Simulation summary

DD-RSH-CAM run on CsRb3H4Se4 [P1], -2% uniaxial strain along [100] finished: calculated direct band gap = 5.206 eV
r2SCAN-L run on TiRhNi2 intermetallic [I4/mmm], at a pressure of 4.5 GPa finished: mean density of states in a window of roughly ±0.2 eV centred on E_F = 0.871 states/eV per atom, average electron speed at the Fermi level = 2.081 10⁵ m/s, spin polarisation in the vicinity of the Fermi level = -45.01 %, largest local magnetic moment (spin contribution) = 0.408 Bohr magnetons
MACE-MPA-0 (machine-learned potential) run on titanium aluminum oxide (Ti6Al2O) [P-3m1] finished: average volume per atom = 15.1 A^3/atom
PBE0-1/3 run on NiZrF6 [Fm-3m], +1.5% biaxial strain in the (001) plane finished: minimum optical phonon frequency ω_min at the Γ point (imaginary modes negative) = 50.04 cm-1
PET-OMAD-S (machine-learned potential) run on Sr2Zn3HgAl4 intermetallic [Amm2] finished: compression modulus = 58 GPa
evGW0@PBEsol run on ordered Mg0.2Zn0.8Se [R3m] finished: calculated direct band gap = 2.554 eV
PBEsol+DMFT run on iron aluminum silicide (Fe5Al4Si) [P4/mmm], -3% (110) biaxial strain finished: largest long-lived d-shell local moment in the paramagnetic state = 0.485 Bohr magnetons, largest instantaneous d-shell magnetic moment = 1.668 Bohr magnetons, mass enhancement m*/m = 1.540
DFT (r2SCAN) run on Sc3Co6Cd2In intermetallic [C2/m] finished: avg. distance from In to its 14 NNs = 2.891 Å, avg. distance from Cd to its 14 NNs = 2.888 Å
r2SCAN+D3(BJ) run on Eu2GaAl [R3m] (remark: doubtful: it relaxed to a cell whose proportions differ from the given one's by over 8%) finished: mean density of states in a window of roughly ±0.2 eV centred on E_F = 1.004 states/eV per atom, average electron speed at the Fermi level = 2.087 10⁵ m/s, spin polarisation in the vicinity of the Fermi level = 60.59 %, G_H = 20.80 GPa, isotropic Young's modulus in the Voigt–Reuss–Hill (VRH) scheme = 50.09 GPa, stiffness matrix element C11 = 86.62 GPa
DFT-PBEsol run on francium palladium hydride (Fr2PdH6) [Fm-3m], at a pressure of 1 GPa finished: average volume per atom = 19.1 A^3/atom
DFT-PBEsol run on fergusonite LaNbO4 [C2/c], +2% biaxial strain in the (010) plane (remark: without LO-TO splitting) finished: highest optical phonon frequency at Γ = 774 cm-1 [experiment: unstrained LaNbO4 (monoclinic fergusonite, C2/c): highest zone-centre phonon 803.4 cm⁻¹ (powder, 300 K, Raman spectroscopy)]
DFT-PBEsol run on chalcopyrite MgSiP2 [I-42d] finished: minimum optical phonon frequency ω_min at the Γ point (imaginary modes negative) = 114.7 cm-1
DFT-PBEsol run on lutetium indium vanadium oxide (LuInV2O8) [I-4] finished: ε_∞ (isotropic average) = 5.661, orientationally averaged refractive index in the long-wavelength limit = 2.379, birefringence (n_e − n_o) = -0.134
DFT-PBEsol run on cadmium mercury zinc telluride (CdHgZn2Te4) [P3m1] finished: minimum optical phonon frequency ω_min at the Γ point (imaginary modes negative) = 20.14 cm-1
r2SCAN+SOC run on rubidium palladium sulfide (Rb2PdS2) [Immm], +0.5% uniaxial deformation along [100] finished: strain energy per atom = 0.189 meV/atom, uniaxial stress σ (positive in tension) = 0.458 GPa
hybrid DFT (HSE06) run on CoGeN2 [P63/mmc] finished: average volume per atom = 10.1 A^3/atom
r2SCAN+D3(BJ)-ATM run on LaAlPAs [R3m] finished: average volume per atom = 28.7 A^3/atom
GW (G0W0@PBE) run on barium strontium sulfide (Ba2SrS3) [P-3m1] finished: calculated band gap = 3.63 eV
DFT-PBEsol run on TaW3Mo4 intermetallic [Pmmm], -1.5% (100) biaxial strain (remark: doubtful) finished: strain energy per atom = 13.11 meV/atom
DFT-PBEsol run on HfZrCo4 [F-43m] finished: compression modulus = 214 GPa
DFT-PBEsol run on barium copper aluminum sulfide (BaCu2AlS4) [I-42m] finished: mean density of states in a window of roughly ±0.2 eV centred on E_F = 0.457 states/eV per atom, G_H = 22.76 GPa, isotropic Young's modulus in the Voigt–Reuss–Hill (VRH) scheme = 61.37 GPa, stiffness matrix element C11 = 114.4 GPa, stiffness matrix element C12 = 77.68 GPa, stiffness matrix element C13 = 48.45 GPa
DFT (r2SCAN) run on chromium palladium nickel phosphide (Cr2PdNi3P3) [Amm2] finished: D_calc = 7.348 g/cm3, average nearest-neighbour interatomic distance = 2.294 Å, a-axis lattice constant = 3.538 Å, cell length b = 10.41 Å, c-axis length = 5.885 Å, avg. distance from Pd to its 11 NNs = 2.642 Å
hybrid DFT (HSE06) run on SnSi4Ge2C [Pm], +1% (001) biaxial strain finished: mean density of states in a window of roughly ±0.2 eV centred on E_F = 0.065 states/eV per atom, strain energy per atom = 2.363 meV/atom, direction-averaged in-plane stress σ_ip (positive for tension) = 1.929 GPa
DFT (r2SCAN) run on PtPdAgIn intermetallic [Pmmm] finished: mean density of states in a window of roughly ±0.2 eV centred on E_F = 0.207 states/eV per atom, average electron speed at the Fermi level = 6.366 10⁵ m/s
DFT (r2SCAN) run on TaV5 intermetallic [P-3m1] (remark: doubtful) finished: Drude ħω_p (c-axis component) = 6.386 eV
DFT-PBEsol run on SrCaCu2Ga2 intermetallic [P-3m1] finished: E_f = -0.29 eV/atom
rSCAN run on SrNbNO2 [P4mm] (remark: doubtful: it includes the strain energy of another functional's geometry) finished: E_f = -2.56 eV/atom
DFT-PBEsol run on zirconium titanium antimonide (ZrTiSb) [P4/nmm] finished: ρλ figure of merit for basal-plane transport = 14.34 10⁻¹⁶ Ω m², ρλ along the c-axis = 33.57 10⁻¹⁶ Ω m², Poisson's ratio (Voigt–Reuss–Hill average) = 0.343
hybrid DFT (HSE06) run on strontium lutetium zinc silicide (SrLuZn2Si2) [P-3m1] finished: calculated band gap = 0.00 eV
HSEsol run on BaMnWO6 [P312] finished: calculated band gap = 3.61 eV
hybrid DFT (HSE06) run on Ba4Hg intermetallic [I4/m] finished: stiffness matrix element C33 = 27.42 GPa, stiffness matrix element C44 = 8.11 GPa, Poisson's ratio (Voigt–Reuss–Hill average) = 0.268
rMS-RPBEl run on L12 Cu3Al [Pm-3m] finished: mean density of states in a window of roughly ±0.2 eV centred on E_F = 0.296 states/eV per atom, average electron speed at the Fermi level = 10.66 10⁵ m/s